Calculated properties

Rh3ReAs4 (space group Pm), -2% biaxial strain in the (001) plane
functional: HSEsol
computed energy gap: 0.00 eV

Zn2Sn2BiAsSb2 (space group P1), +2.4% uniaxial strain along [001]
functional: DFT-PBEsol
unit-cell parameter a: 6.156 angstrom
b-axis lattice constant: 6.208 angstrom
length of lattice vector c: 7.816 angstrom
calculated density: 6.104 g cm⁻³
mean nearest-neighbour distance: 2.586 angstrom
shortest Sn nearest-neighbour distance: 2.670 angstrom

orthorhombic WB₄ (space group No. 71), +3.38% shear strain between [100] and [010]
functional: PET-OMat-S (machine-learned potential)
energy relative to the unstrained structure: 7.507 meV/atom
shear stress: 8.245 GPa

trigonal SiGeC₂ (space group No. 156), at 8 GPa
functional: DFT-PBEsol
average volume per atom: 10.7 Å3/atom

Ti6MoWFe4 (space group I4/mmm)
functional: DFT (r2SCAN)
DOS near E_F (about ±0.4 eV): 0.612 states/eV per atom

orthorhombic Li₂ZnGeS₄ (space group No. 42)
functional: SevenNet-l3i5+D3(BJ) (machine-learned potential)
average volume per atom: 19.3 Å3/atom
measured: Li2ZnGeS4 (Pc): volume = 19.84 Å³/atom (296 K, diffraction)

alpha-Al
functional: DFT (r2SCAN)
longitudinal sound velocity v_l (polycrystalline): 7.235 km/s
S-wave velocity of the polycrystalline material: 3.816 km/s
Debye temperature (elastic): 504.8 K
measured: longitudinal speed of sound = 6.42 km/s (polycrystal, 295 K), transverse speed of sound = 3.111 km/s (isotropic, derived from tabulated elastic moduli), Debye temperature = 375 K

tetragonal CrRh₆Au (space group No. 123)
functional: DFT-PBEsol
S-wave velocity of the polycrystalline material: 3.273 km/s
Debye temperature (elastic): 454.3 K